Simulation summary

Calculations on iron osmium oxide (FeOsO₄) in I4₁md with r²SCAN+U yield a volume of 11 Å³/atom. With r2SCAN meta-GGA, we obtain for LiTi2V2O6 in C2 a volume of 10 Å³/atom. Measurements on MgS (Fm-3m) find a volume of 17.61 Å³/atom (diffraction). With HSE06 hybrid DFT, we obtain for B4 magnesium sulfide a volume of 23 Å³/atom. With HSE06 hybrid DFT, we obtain for niobium triiodide (NbI₃) in P6₃/mcm a volume of 46 Å³/atom. With r2SCAN meta-GGA, we obtain for Rb2Be2MnS4 in C2/c a volume of 22 Å³/atom. With r²SCAN+D4, we obtain for NHCl₄ in Cm a volume of 21 Å³/atom. With r²SCAN+rVV10, we obtain for Pt2SnTe2 in C2/m a volume of 23 Å³/atom. When MoNi3 (Pmmn) is measured, the volume is 11.90 Å³/atom (diffraction). With r2SCAN meta-GGA, we obtain for D0a MoNi₃ a volume of 12 Å³/atom.